Computed values

Within r2SCAN+rVV10, the (100) surface of ZnBeO2 [Pna21, No. 33] (remark: about 0.5 eV more on a face of like energy) is found to have a semilocal ionization energy of 6.71 eV and an electron affinity (semilocal DFT) of 3.20 eV. The (201) surface of Hf2ZrN4 [Pnma, No. 62] was studied in r2SCAN+rVV10, where its semilocal ionization energy equals 5.45 eV and its electron affinity (semilocal DFT) equals 4.03 eV. The (001) surface of Ti3SnO8 [P2, No. 3] was studied in r2SCAN+rVV10, where its semilocal ionization energy equals 7.51 eV and its electron affinity (semilocal DFT) equals 4.65 eV. Within r2SCAN+rVV10, the (11-1) surface of Cs3Te2S [C2/m, No. 12] is found to have a semilocal ionization energy of 3.64 eV and an electron affinity (semilocal DFT) of 2.42 eV. Within r2SCAN+rVV10, the (100) surface of GePN3 [P21, No. 4] (atoms: as cut) is found to have a semilocal ionization energy of 6.19 eV and an electron affinity (semilocal DFT) of 1.72 eV. Within r2SCAN+rVV10, the (110) surface of MgIn2S4 [P4122, No. 91] (remark: about 0.7 eV less on a face of like energy) is found to have a semilocal ionization energy of 6.82 eV and an electron affinity (semilocal DFT) of 5.20 eV. Within r2SCAN+rVV10, the (110) surface of CuAlTeS [Cc, No. 9] (remark: from the mean of two faces 0.4 eV apart) is found to have a semilocal ionization energy of 5.19 eV and an electron affinity (semilocal DFT) of 3.40 eV. Within r2SCAN+rVV10, the (010) surface of Gd2HgO4 [C2/m] is found to have a semilocal ionization energy of 5.08 eV and an electron affinity (semilocal DFT) of 2.41 eV. The (110) surface of MgCdSi2P4 [I-4, No. 82] (against: GaP) was studied in r2SCAN+rVV10, where its semilocal ionization energy equals 5.70 eV and its electron affinity (semilocal DFT) equals 4.04 eV. Within DFT (r2SCAN), the (011) surface of cristobalite-type PON [I212121, No. 24] (atoms: as cut) is found to have a semilocal ionization energy of 7.93 eV and an electron affinity (semilocal DFT) of 2.12 eV. The (110) surface of AgZn2AlTe4 [I-42m] (against: ZnTe) was studied in r2SCAN+rVV10, where its semilocal ionization energy equals 5.39 eV and its electron affinity (semilocal DFT) equals 3.78 eV. Within r2SCAN+rVV10, the (001) surface of Bi3InTa4O16 [P2, No. 3] (against: CdTe) is found to have a semilocal ionization energy of 7.28 eV and an electron affinity (semilocal DFT) of 4.06 eV. The (100) surface of double perovskite LiBa2ReO6 was studied in r2SCAN+rVV10, where its semilocal ionization energy equals 4.48 eV and its electron affinity (semilocal DFT) equals 2.19 eV. The (0001) surface of ilmenite CdTiO3 (atoms: as cut, against: CdTe) was studied in r2SCAN+rVV10, where its semilocal ionization energy equals 4.34 eV and its electron affinity (semilocal DFT) equals 0.86 eV. The (110) surface of K4ThO4 [P-421c, No. 114] was studied in r2SCAN+rVV10, where its semilocal ionization energy equals 3.09 eV and its electron affinity (semilocal DFT) equals 0.40 eV. The (0001) surface of Cs3Bi2Br9 perovskite (against: water) was studied in r2SCAN+rVV10 (remark: the crystal distorts in a learned potential), where its semilocal ionization energy equals 6.26 eV and its electron affinity (semilocal DFT) equals 3.50 eV. The (001) surface of Hf3SnO8 [P2, No. 3] (against: GaAs) was studied in DFT (r2SCAN), where its semilocal ionization energy equals 7.58 eV and its electron affinity (semilocal DFT) equals 3.17 eV. The (010) surface of wurtz-stannite AgCd2GaS4 was studied in r2SCAN+rVV10, where its semilocal ionization energy equals 6.23 eV and its electron affinity (semilocal DFT) equals 4.60 eV. Within r2SCAN+rVV10, the (010) surface of CdAlSbTe [Pmm2, No. 25] (remark: from the mean of two faces 0.5 eV apart) is found to have a semilocal ionization energy of 4.78 eV and an electron affinity (semilocal DFT) of 4.05 eV. The (001) surface of BiGaO3 [Pcca] was studied in r2SCAN+rVV10, where its semilocal ionization energy equals 6.60 eV and its electron affinity (semilocal DFT) equals 4.26 eV. Within r2SCAN+rVV10, the (001) surface of CsMg4P3 [P4/mmm] (atoms: as cut, against: water) is found to have a semilocal ionization energy of 1.68 eV and an electron affinity (semilocal DFT) of 0.00 eV. The (001) surface of Ba3Lu2O6 [I4/mmm] was studied in DFT (r2SCAN), where its semilocal ionization energy equals 4.31 eV and its electron affinity (semilocal DFT) equals 1.55 eV. Within r2SCAN+rVV10, the (0001) surface of MgIn2Te2Se2 [P-3m1] is found to have a semilocal ionization energy of 5.51 eV and an electron affinity (semilocal DFT) of 3.83 eV. The (110) surface of Cd2SnGeP4 [I-4, No. 82] (atoms: as cut) was studied in r2SCAN+rVV10, where its semilocal ionization energy equals 5.23 eV and its electron affinity (semilocal DFT) equals 4.17 eV. Measurements on the (110) surface of CdTe (F-43m) find an ionisation energy of 5.8 eV ((110) face). Measurements on CdTe (F-43m) find an electron affinity of 4.28 eV (p-type). Within r2SCAN+rVV10, the (110) surface of CdTe is found to have a semilocal ionization energy of 5.50 eV and an electron affinity (semilocal DFT) of 4.33 eV. Within r2SCAN+rVV10, the (121) surface of Na3SnF7 [Imma, No. 74] (remark: about 0.3 eV more on a face of like energy) is found to have a semilocal ionization energy of 8.53 eV and an electron affinity (semilocal DFT) of 2.96 eV. Within r2SCAN+rVV10, the (310) surface of spinel MnCr2O4 is found to have a semilocal ionization energy of 4.96 eV and an electron affinity (semilocal DFT) of 2.80 eV. Within DFT (r2SCAN), the (101) surface of SrAu2F8 [I422, No. 97] is found to have a semilocal ionization energy of 9.19 eV and an electron affinity (semilocal DFT) of 6.45 eV. Within r2SCAN+rVV10, the (010) surface of CuAlTeSe [Cc, No. 9] (atoms: as cut) is found to have a semilocal ionization energy of 4.87 eV and an electron affinity (semilocal DFT) of 3.14 eV. Within r2SCAN+rVV10, the (110) surface of CdBeS2 [I-42d, No. 122] is found to have a semilocal ionization energy of 6.40 eV and an electron affinity (semilocal DFT) of 3.45 eV. The (010) surface of ZnAlSbTe [Pmn21, No. 31] (against: TiO2) was studied in r2SCAN+rVV10, where its semilocal ionization energy equals 4.92 eV and its electron affinity (semilocal DFT) equals 3.15 eV. Within r2SCAN+D3, the (010) surface of Te2SO7 [Pmn21, No. 31] is found to have a semilocal ionization energy of 8.55 eV and an electron affinity (semilocal DFT) of 4.47 eV.